Relaxed structures from a DFT study of Sc on Ba's site in BaTiO3 (R3m)

They can include metastable forms and reference structures, such as a clean host or a free molecule. Learned potentials proposed many of the starting structures, and made any amorphous part.

A periodic cell (Ba11O36ScTi12, charge +1), relaxed in r2SCAN with forces of up to 0.12 eV/Å left:
60
Lattice="-5.6797 6.5584 -4.6628 2.8399 8.198 4.6628 5.6797 6.5584 -4.6628" pbc="T T T"
Ba 0.03 9.846 -6.98
O 2.821 9.872 -6.975
O -2.856 9.791 -6.904
O -1.445 12.303 -6.895
O 1.354 12.339 -6.934
O -0.023 14.767 -6.898
O 1.467 17.261 -6.895
Ti -0.02 13.122 -5.992
Ba 2.844 11.475 -4.665
Ba 0.009 6.544 -4.649
O -3.046 6.552 -4.615
O 2.813 6.564 -4.591
O -1.444 8.984 -4.582
O 1.376 9.032 -4.564
O 4.239 9.049 -4.597
O -0.008 11.421 -4.573
Ba -2.836 11.466 -4.642
O 1.472 13.978 -4.581
O 4.241 13.964 -4.573
Ba 0.015 16.394 -4.638
O 2.865 16.439 -4.576
O -1.444 13.953 -4.544
Ti 0.052 9.839 -3.553
Ti 5.663 9.756 -3.61
Ti 2.874 14.707 -3.556
Ba 0.089 13.074 -2.385
Ba 0.041 3.253 -2.31
O -1.442 5.755 -2.295
Ba -2.847 8.179 -2.329
Ba 2.853 8.188 -2.327
O 2.86 13.105 -2.26
Ba 5.715 13.09 -2.313
O 1.378 5.761 -2.238
O -0.006 8.165 -2.224
O -1.443 10.706 -2.231
O 1.444 10.656 -2.248
O 4.227 10.672 -2.234
O 1.374 15.582 -2.235
O 4.295 15.596 -2.238
O -2.811 13.235 -2.092
O -1.501 15.501 -2.101
Ti 0.041 6.545 -1.222
Ti -2.824 11.388 -1.185
Ti 2.899 11.463 -1.223
Ti 5.735 16.281 -1.18
Ti 0.087 16.424 -1.187
Sc -2.202 14.406 -0.451
Ba 0.018 9.829 0.019
O 1.36 2.45 0.09
O -0.019 4.891 0.075
O 1.442 7.371 0.107
O 2.854 9.824 0.114
O 1.364 12.338 0.066
O 4.282 12.316 0.08
O 7.081 12.357 0.102
O -1.496 12.494 0.056
Ti 2.866 8.187 1.097
Ti 5.741 13.132 1.079
Ti 0.081 13.041 1.207
O 1.399 9.039 2.445

A periodic cell (Ba25O78ScTi26, charge +1), relaxed in r2SCAN with forces of up to 0.15 eV/Å left:
130
Lattice="-2.8399 11.4772 -4.6628 -8.5196 -1.6396 -9.3255 -5.6797 6.5584 9.3255" pbc="T T T"
O -9.906 4.122 -11.56
O -9.992 9.044 -11.557
Ti -11.373 9.834 -10.638
O -8.519 3.273 -9.256
Ba -8.529 8.192 -9.307
O -9.959 5.75 -9.228
O -11.365 8.156 -9.223
O -12.805 10.661 -9.229
O -9.902 10.682 -9.227
O -7.113 10.659 -9.226
O -14.193 13.073 -9.223
Ti -8.536 1.535 -8.247
Ti -11.349 6.554 -8.245
Ti -8.506 11.462 -8.248
Ba -8.522 4.902 -6.987
Ba -11.343 9.823 -7.004
Ba -5.655 9.831 -6.969
O -8.536 0.004 -6.904
O -9.969 2.469 -6.892
O -7.061 2.472 -6.892
O -11.361 4.879 -6.879
O -5.669 4.895 -6.889
O -12.804 7.377 -6.877
O -9.907 7.385 -6.88
O -7.111 7.381 -6.888
O -8.507 9.804 -6.89
O -12.734 12.289 -6.886
O -9.942 12.298 -6.882
Ti -11.343 3.261 -5.913
Ti -5.684 3.264 -5.917
Ti -8.49 8.196 -5.903
Ti -11.317 13.095 -5.908
Ba -8.505 1.627 -4.656
Ba -8.498 11.464 -4.653
O -5.661 1.614 -4.554
O -9.893 4.1 -4.557
O -7.099 4.108 -4.559
O -4.207 4.131 -4.556
Ba -11.336 6.538 -4.65
Ba -5.666 6.562 -4.645
O -12.755 9.02 -4.563
O -7.054 9.036 -4.56
O -4.256 9.087 -4.564
O -11.357 11.442 -4.553
Ba -14.178 11.46 -4.646
O -5.696 11.483 -4.562
O -12.85 13.973 -4.567
O -15.697 14.125 -4.582
O -8.507 6.523 -4.544
O -9.962 9.021 -4.549
O -9.933 13.934 -4.549
Ti -8.479 4.906 -3.576
Ti -11.341 9.832 -3.58
Ti -5.611 9.88 -3.597
Ti -2.822 4.84 -3.529
Ti -14.141 14.696 -3.458
Ba -11.267 3.216 -2.365
Ba -5.654 3.262 -2.311
O -2.809 3.274 -2.256
Ba -14.175 8.158 -2.308
Ba -8.485 8.204 -2.329
Ba -2.839 8.203 -2.317
O -14.229 13.134 -2.288
Ba -11.353 13.098 -2.31
Ba -5.679 13.11 -2.326
O -12.8 15.594 -2.275
O -4.194 0.837 -2.227
O -8.497 3.235 -2.221
O -9.987 5.72 -2.207
O -7.077 5.74 -2.224
O -4.274 5.746 -2.226
O -11.38 8.122 -2.227
O -5.668 8.153 -2.219
O -12.808 10.676 -2.229
O -9.925 10.651 -2.22
O -7.133 10.675 -2.211
O -4.268 10.668 -2.225
O -8.529 13.084 -2.212
O -12.839 5.649 -2.081
Ti -2.78 1.578 -1.211
Ti -11.275 6.576 -1.18
Ti -5.66 6.553 -1.248
Ti -14.201 11.389 -1.198
Ti -8.516 11.472 -1.242
Sc -13.591 4.553 -0.475
Ba -8.499 4.901 0.019
Ba -2.842 4.912 0.018
Ba -11.359 9.828 0.015
Ba -5.671 9.825 0.007
Ba -8.509 14.738 0.029
O -4.295 2.479 0.114
O -1.429 2.499 0.093
O -11.577 4.893 0.081
O -5.693 4.88 0.116
O -9.956 7.337 0.099
O -12.841 7.366 0.096
O -7.143 7.379 0.116
O -4.24 7.379 0.112
O -8.53 9.778 0.116
O -12.759 12.314 0.095
O -9.968 12.304 0.115
O -7.078 12.298 0.121
O -11.372 14.725 0.095
Ti -5.669 3.268 1.092
Ti -8.485 8.207 1.122
Ti -11.369 13.106 1.084
Ti -5.659 13.097 1.08
Ba -11.372 6.544 2.337
Ba -5.665 6.544 2.345
Ba -8.516 11.463 2.344
O -4.247 4.104 2.447
O -8.521 6.511 2.45
O -9.954 9.017 2.437
O -7.082 9.007 2.435
O -5.678 11.434 2.439
O -9.891 13.99 2.435
O -7.144 4.103 2.454
O -7.109 13.979 2.454
O -8.475 16.49 2.585
Ti -8.496 4.919 3.446
Ti -5.651 9.838 3.426
Ti -8.501 14.656 3.494
Ba -8.511 8.183 4.679
O -7.073 5.724 4.788
O -4.276 5.736 4.806
O -5.665 8.151 4.802
O -7.114 10.678 4.765
O -8.494 13.155 4.751
Ti -5.656 6.54 5.763
O -7.077 7.369 7.166

A periodic cell (Ba11O36ScTi12, charge +1), relaxed in r2SCAN with forces of up to 0.19 eV/Å left:
60
Lattice="-5.6797 6.5584 -4.6628 2.8399 8.198 4.6628 5.6797 6.5584 -4.6628" pbc="T T T"
O -2.858 9.808 -6.897
O 2.87 9.786 -6.919
O -1.433 12.286 -6.928
O 1.384 12.294 -6.905
O -0.013 14.743 -6.894
Ti -0.01 13.105 -6.001
Ba 2.845 11.478 -4.683
Ba 0.007 16.394 -4.655
O 2.805 6.523 -4.566
O -1.506 8.966 -4.603
O 1.358 9.013 -4.597
O -0.035 11.415 -4.598
O 4.236 13.942 -4.592
O 1.456 13.955 -4.587
O 2.841 16.384 -4.593
O 4.195 9.038 -4.533
Ti 5.622 9.766 -3.62
Ti 2.853 14.713 -3.603
Ti 0.09 9.884 -3.519
Ba -2.864 8.187 -2.359
Ba 0.053 13.101 -2.378
O -1.431 5.784 -2.304
Ba 2.838 8.193 -2.342
O 1.399 10.647 -2.307
O -4.195 10.702 -2.278
O 2.854 13.094 -2.271
Ba 5.724 13.117 -2.324
O -1.44 15.557 -2.259
O 4.366 15.572 -2.257
Ba 2.873 18.035 -2.335
O 1.375 5.767 -2.238
O -0.014 8.177 -2.243
O -1.455 10.709 -2.249
O 4.227 10.67 -2.241
O 1.408 15.583 -2.241
O -2.76 13.263 -2.036
Ti -0.031 6.552 -1.286
Ti -2.831 11.434 -1.194
Ti 2.931 11.51 -1.219
Ti 5.716 16.382 -1.22
Ti 0.119 16.459 -1.215
Sc -2.42 14.869 -0.671
O 1.218 2.264 0.002
Ba 2.827 4.912 -0.001
Ba 0.002 9.834 -0.003
O 4.234 12.29 0.041
O 1.333 12.36 0.044
O -0.317 14.698 -0.009
Ba 2.857 14.75 -0.007
O -0.011 4.838 0.069
O 1.432 7.383 0.139
O 4.214 7.367 0.074
O 2.801 9.821 0.075
O -1.448 12.277 0.121
O 7.046 12.293 0.082
Ti 2.858 8.197 1.023
Ti -0.063 13.087 1.06
Ti 5.767 13.165 1.077
Ba 2.844 11.516 2.288
O 1.585 9.01 2.65

A periodic cell (Ba11O36ScTi12, charge +1), relaxed in r2SCAN with forces of up to 0.30 eV/Å left:
60
Lattice="-5.6797 6.5584 -4.6628 2.8399 8.198 4.6628 5.6797 6.5584 -4.6628" pbc="T T T"
Ba -0.001 9.857 -6.988
O -2.859 9.776 -6.889
O 2.863 9.765 -6.9
O -1.407 12.294 -6.876
O 1.414 12.291 -6.887
O 0.008 14.748 -6.885
O 1.462 17.261 -6.88
Ti 0.008 13.112 -5.992
Ti -2.795 8.225 -5.839
Ba -0.001 6.55 -4.657
Ba 2.856 11.469 -4.674
O -2.881 6.545 -4.559
O 2.936 6.537 -4.572
O -4.276 9.011 -4.556
O -1.416 9.012 -4.576
O 1.428 9.005 -4.576
O 4.328 8.958 -4.586
O 0.01 11.416 -4.552
Ba -2.842 11.48 -4.644
O -1.432 13.96 -4.554
O 1.454 13.962 -4.571
O 4.227 13.969 -4.564
Ba 0 16.408 -4.64
O 2.839 16.427 -4.576
O 1.449 18.933 -4.576
Ti 5.685 9.765 -3.601
Ti 2.83 14.701 -3.566
Ti 0.007 9.851 -3.541
Ba 0.006 3.314 -2.347
Ba -2.845 8.181 -2.323
Ba 2.864 8.185 -2.345
Ba -0.005 13.121 -2.329
O 2.837 13.109 -2.263
Ba 5.667 13.081 -2.34
O -1.392 5.763 -2.242
O 1.407 5.771 -2.249
O 0.004 8.179 -2.234
O -1.444 10.699 -2.244
O 1.438 10.664 -2.249
O 4.209 10.67 -2.236
O 1.354 15.585 -2.235
O 4.313 15.575 -2.23
O -2.849 13.235 -2.097
O -1.546 15.526 -2.046
Ti 0.003 6.539 -1.267
Ti -2.845 11.4 -1.162
Ti 2.84 11.476 -1.241
Ti 5.618 16.423 -1.192
Ba -0.005 9.845 0.012
O 0.001 4.87 0.092
O 1.441 7.394 0.108
O 2.839 9.834 0.11
O 1.378 12.33 0.076
O 4.312 12.334 0.075
O -1.428 12.358 0.087
Ti 2.845 8.193 1.01
Ti -0.054 13.156 1.058
Ti 5.732 13.152 1.065
O 1.502 8.952 2.564
Sc 2.78 8.166 3.941

A periodic cell (Ba11O36ScTi12, charge +1), relaxed in HSE06 with forces of up to 0.12 eV/Å left:
60
Lattice="-5.6797 6.5584 -4.6628 2.8399 8.198 4.6628 5.6797 6.5584 -4.6628" pbc="T T T"
Ba 0.028 9.855 -7.001
O 2.821 9.869 -6.97
O -2.863 9.765 -6.88
O 1.335 12.348 -6.893
O 1.495 17.278 -6.87
Ti -0.042 13.134 -6.029
Ba -2.849 11.459 -4.661
Ba 2.843 11.471 -4.683
Ba 0.02 16.4 -4.659
O -3.033 6.536 -4.59
O 2.804 6.565 -4.588
O -1.443 8.989 -4.558
O 4.229 9.064 -4.587
O -0.02 11.405 -4.555
O 1.491 13.996 -4.553
O 4.228 13.97 -4.555
O 2.873 16.428 -4.559
O 1.352 9.045 -4.546
O -1.447 13.955 -4.524
Ti 5.639 9.759 -3.65
Ti 0.031 9.836 -3.597
Ti 2.879 14.725 -3.6
Ba -2.865 8.169 -2.353
Ba 0.106 13.06 -2.408
O -1.436 5.761 -2.279
Ba 2.835 8.196 -2.35
Ba 5.718 13.086 -2.346
O 1.357 5.769 -2.217
O 4.227 5.76 -2.22
O -0.01 8.148 -2.204
O 5.64 8.207 -2.223
O -1.446 10.707 -2.204
O 1.459 10.666 -2.224
O 4.219 10.679 -2.212
O 2.86 13.09 -2.24
O 1.367 15.589 -2.206
O 4.318 15.611 -2.222
O -2.791 13.22 -2.065
O -1.474 15.495 -2.078
Ti 0.021 6.546 -1.268
Ti 2.895 11.466 -1.275
Ti -2.815 11.388 -1.209
Ti 5.737 16.289 -1.228
Ti 0.091 16.426 -1.209
Sc -2.146 14.383 -0.478
Ba 0.033 9.809 0.001
Ba 2.861 14.744 -0.012
O 1.337 2.453 0.107
O -0.022 4.87 0.091
O 1.465 7.372 0.131
O 2.865 9.804 0.137
O 1.351 12.346 0.094
O 4.298 12.326 0.1
O 7.066 12.363 0.12
O -1.477 12.491 0.086
Ti 5.736 13.154 1.027
Ti 2.869 8.182 1.065
Ti 0.083 13.033 1.183
Ba 2.883 11.443 2.335
O 1.394 9.043 2.463

A periodic cell (Ba11O36ScTi12, net moment 1 μB), relaxed in HSE06 with forces of up to 0.12 eV/Å left:
60
Lattice="-5.6797 6.5584 -4.6628 2.8399 8.198 4.6628 5.6797 6.5584 -4.6628" pbc="T T T"
Ba 0.034 9.853 -6.996
O 2.827 9.851 -6.959
O -2.871 9.778 -6.884
O 1.32 12.343 -6.9
O 1.473 17.272 -6.869
Ti -0.052 13.135 -6.005
Ti -2.741 8.242 -5.855
Ba 2.855 11.469 -4.668
O -3.024 6.526 -4.578
O 2.823 6.57 -4.599
O -1.455 8.986 -4.574
O 1.362 9.04 -4.56
O 4.246 9.045 -4.589
O -0.027 11.404 -4.566
Ba -2.834 11.464 -4.641
O -1.438 13.947 -4.556
O 1.475 13.99 -4.565
O 4.216 13.968 -4.578
Ba 0.035 16.385 -4.649
O 2.864 16.452 -4.564
Ti 0.073 9.841 -3.565
Ti 5.657 9.759 -3.64
Ti 2.87 14.648 -3.547
Ti -2.712 4.856 -3.446
Ba 0.113 13.052 -2.396
Ba 0.055 3.263 -2.316
O -1.484 5.729 -2.311
O 1.357 5.76 -2.252
Ba -2.847 8.167 -2.329
O -0.024 8.166 -2.253
Ba 2.858 8.193 -2.334
O 1.429 10.66 -2.277
Ba 5.713 13.073 -2.339
O 2.854 13.165 -2.289
O 4.22 5.759 -2.223
O 5.64 8.206 -2.224
O -1.454 10.707 -2.212
O 4.217 10.694 -2.238
O 1.359 15.599 -2.212
O 4.322 15.613 -2.224
O -2.804 13.204 -2.031
O -1.47 15.503 -2.035
Ti 0.121 6.604 -1.193
Ti -2.814 11.365 -1.183
Ti 2.905 11.37 -1.181
Ti 5.741 16.297 -1.236
Sc -2.134 14.348 -0.431
O 1.348 7.335 0.007
Ba 0.02 9.822 0
O 2.844 9.938 0.015
Ba 2.857 14.742 0.004
O 1.356 2.464 0.125
O -0.027 4.855 0.08
O 1.357 12.348 0.071
O 4.299 12.342 0.074
O 7.056 12.359 0.133
O -1.485 12.471 0.086
Ti 5.736 13.16 1.036
Ti 2.905 8.168 1.177
O 1.381 9.053 2.405

A periodic cell (Ba11O36ScTi12, charge +1), relaxed in DD-RSH-CAM with forces of up to 0.13 eV/Å left:
60
Lattice="-5.6797 6.5584 -4.6628 2.8399 8.198 4.6628 5.6797 6.5584 -4.6628" pbc="T T T"
Ba 0.026 9.857 -6.999
O 2.819 9.87 -6.969
O -2.859 9.755 -6.868
O 1.324 12.355 -6.892
O 1.504 17.283 -6.857
Ti -0.054 13.138 -6.038
Ba 2.83 11.474 -4.686
Ba 0.018 16.4 -4.655
O -3.031 6.528 -4.582
O 2.803 6.565 -4.594
O -1.445 8.989 -4.556
O 4.225 9.066 -4.591
O 2.879 16.429 -4.555
O 1.341 9.046 -4.538
O -0.026 11.395 -4.55
O -1.449 13.953 -4.525
O 1.504 14.004 -4.547
O 4.228 13.972 -4.55
Ti 5.632 9.754 -3.661
Ti 0.019 9.835 -3.599
Ti 2.882 14.734 -3.603
Ba -2.873 8.18 -2.352
Ba 2.831 8.196 -2.352
Ba 0.117 13.06 -2.421
O -1.442 5.764 -2.276
Ba 5.729 13.08 -2.344
O 1.349 5.774 -2.217
O 4.223 5.764 -2.222
O -0.014 8.14 -2.201
O 5.634 8.206 -2.225
O -1.446 10.711 -2.2
O 1.468 10.67 -2.222
O 4.216 10.679 -2.214
O 2.868 13.083 -2.24
O 1.369 15.59 -2.199
O 4.326 15.612 -2.221
O -2.779 13.214 -2.06
O -1.466 15.489 -2.073
Ti 0.013 6.543 -1.275
Ti 2.896 11.468 -1.28
Ti -2.81 11.389 -1.212
Ti 5.744 16.29 -1.233
Ti 0.092 16.42 -1.211
Sc -2.135 14.376 -0.485
Ba 2.818 4.905 0
Ba 0.035 9.815 -0.008
Ba 2.861 14.742 -0.017
O 1.33 2.449 0.111
O -0.032 4.862 0.095
O 1.469 7.381 0.133
O 2.864 9.792 0.137
O 1.35 12.347 0.1
O 4.307 12.329 0.099
O 7.069 12.365 0.125
O -1.468 12.493 0.088
Ti 5.741 13.159 1.017
Ti 2.872 8.18 1.063
Ti 0.087 13.029 1.178
Ba 2.891 11.443 2.33
O 1.39 9.046 2.459

A periodic cell (Ba11O36ScTi12, net moment 1 μB), relaxed in DD-RSH-CAM with forces of up to 0.15 eV/Å left:
60
Lattice="-5.6797 6.5584 -4.6628 2.8399 8.198 4.6628 5.6797 6.5584 -4.6628" pbc="T T T"
O 2.831 9.848 -6.952
Ba 0.032 9.854 -7
O -2.873 9.765 -6.871
O 1.297 12.354 -6.895
O 1.487 17.278 -6.859
Ti -0.076 13.15 -6.009
Ba 2.849 11.469 -4.677
Ba 0.039 16.397 -4.655
O -3.021 6.519 -4.565
O 2.822 6.571 -4.606
O -1.451 8.984 -4.568
O 1.352 9.038 -4.554
O 4.242 9.045 -4.598
O -0.032 11.389 -4.558
Ba -2.84 11.46 -4.646
O -1.431 13.946 -4.558
O 1.484 14.003 -4.561
O 4.214 13.968 -4.575
O 2.871 16.452 -4.564
Ti 5.641 9.754 -3.651
Ti 0.049 9.832 -3.583
Ti 2.874 14.655 -3.554
Ti -2.706 4.855 -3.448
Ba 0.119 13.049 -2.405
Ba 0.062 3.27 -2.322
O -1.486 5.726 -2.305
O 1.351 5.762 -2.255
Ba -2.851 8.164 -2.329
Ba 2.846 8.198 -2.34
O 1.44 10.672 -2.273
Ba 5.711 13.065 -2.342
O 2.854 13.168 -2.295
O 4.212 5.768 -2.223
O -0.024 8.153 -2.245
O 5.63 8.208 -2.225
O -1.453 10.702 -2.202
O 4.215 10.696 -2.248
O 1.355 15.604 -2.2
O 4.331 15.616 -2.221
O -2.79 13.201 -2.018
O -1.462 15.498 -2.019
Ti 0.116 6.606 -1.201
Ti -2.812 11.367 -1.185
Ti 2.9 11.367 -1.199
Ti 5.748 16.3 -1.249
Ti 0.09 16.436 -1.196
Sc -2.114 14.332 -0.421
O 1.342 7.321 0.006
Ba 0.025 9.822 -0.003
O 2.854 9.95 0.008
Ba 2.86 14.738 -0.003
O 1.35 2.46 0.132
O -0.023 4.84 0.081
O 1.359 12.352 0.081
O 4.314 12.35 0.072
O 7.058 12.367 0.141
O -1.475 12.469 0.098
Ti 5.736 13.177 1.028
Ti 2.906 8.166 1.191
O 1.386 9.052 2.396
